{"compound": "Tl3MoO3F3", "space_group": "R3", "method": "DD-r²SCANH with spin-orbit coupling", "calculated band gap Eg [eV]": 4.79}
{"compound": "yttrium silver sulfide (YAgS2)", "space_group": "P-3m1", "method": "DD-r²SCANH with spin-orbit coupling", "calculated band gap Eg [eV]": 2.51}
{"compound": "Ti2ZnAl intermetallic", "space_group": "P4/mmm", "method": "DFT (PBEsol)", "calculated band gap Eg [eV]": 0.00}
{"compound": "Na2(NH2)Br", "space_group": "Cmm2", "method": "HSE06+D3", "calculated band gap Eg [eV]": 4.10}
{"compound": "barium zinc oxide (BaZnO2)", "space_group": "P3_121", "method": "DFT (r2SCAN)", "calculated band gap Eg [eV]": 2.86}
{"compound": "copper aluminum chloride (CuAlCl4)", "space_group": "P-42c", "observed": "optical gap = 4.39 eV (powder, diffuse reflectance)", "method": "hybrid DFT (HSE06)", "calculated band gap Eg [eV]": 4.55}
{"compound": "Ba2NI", "space_group": "R3m", "method": "DD-r²SCANH with spin-orbit coupling", "calculated band gap Eg [eV]": 2.61}
{"compound": "SrZnGeSe4", "space_group": "I222", "method": "DFT (r2SCAN)", "calculated band gap Eg [eV]": 1.74}
{"compound": "lithium nickel ruthenium germanide (LiNiRuGe)", "space_group": "P4_2/mmc", "method": "DFT (r2SCAN)", "calculated band gap Eg [eV]": 0.00}
{"compound": "monoclinic LaNbO4", "observed": "optical gap = 4.35 eV (from a fit that allows for excitons, at an unstated temperature, by diffuse reflectance, on a powder)", "method": "hybrid DFT (HSE06)", "calculated band gap Eg [eV]": 5.37}
{"compound": "YOI", "space_group": "P4/nmm", "method": "DFT (r2SCAN)", "calculated band gap Eg [eV]": 3.89}
{"compound": "thallium bismuth oxide (TlBiO2)", "space_group": "C2/c", "method": "G0W0 with spin-orbit coupling", "calculated band gap Eg [eV]": 2.12}
{"compound": "CsSnBrCl2", "space_group": "P2_1/c", "observed": "CsSnBrCl2 (alloy, Pm-3m): band gap = 2.42 eV (diffuse reflectance)", "method": "r²SCAN+rVV10", "calculated band gap Eg [eV]": 2.51}
{"compound": "scandium hafnium oxide (Sc2Hf2O7)", "space_group": "Amm2", "method": "hybrid DFT (HSE06)", "calculated band gap Eg [eV]": 5.02}
{"compound": "dysprosium aluminum oxide (DyAlO3)", "space_group": "P6_3/mmc", "method": "DFT (r2SCAN)", "remark": "4f levels left out", "calculated band gap Eg [eV]": 4.29}
{"compound": "lithium sulfide (Li2S)", "space_group": "Fm-3m", "method": "DFT (LDA)", "calculated band gap Eg [eV]": 3.11}
{"compound": "TlSbSe2", "space_group": "R3m", "observed": "TlSbSe2 (monoclinic, P21): band gap = 0.82 eV (single crystal)", "method": "DFT (r2SCAN)", "calculated band gap Eg [eV]": 0.41}
{"compound": "CaPd2Al3 intermetallic", "space_group": "P6/mmm", "method": "DFT (PBE)", "calculated band gap Eg [eV]": 0.00}
{"compound": "calcium aluminum arsenide (CaAl2As2)", "space_group": "P6_3/mmc", "method": "r²SCAN+rVV10", "calculated band gap Eg [eV]": 0.52}
{"compound": "KBi2ScO6", "space_group": "R3", "method": "DFT (r2SCAN)", "calculated band gap Eg [eV]": 2.13}
{"compound": "hafnium zirconium oxide (HfZrO4)", "space_group": "P-4m2", "method": "hybrid DFT (HSE06)", "calculated band gap Eg [eV]": 5.96}
{"compound": "Li4Cd3ZnP4", "space_group": "P-4m2", "method": "hybrid DFT (HSE06)", "calculated band gap Eg [eV]": 1.62}
{"compound": "rubidium yttrium mercury sulfide (RbYHgS3)", "space_group": "P2_1/m", "method": "r²SCAN+rVV10", "calculated band gap Eg [eV]": 2.76}
{"compound": "monoclinic ferroelectric Sn2P2S6", "method": "hybrid DFT (HSE06)", "calculated band gap Eg [eV]": 2.58}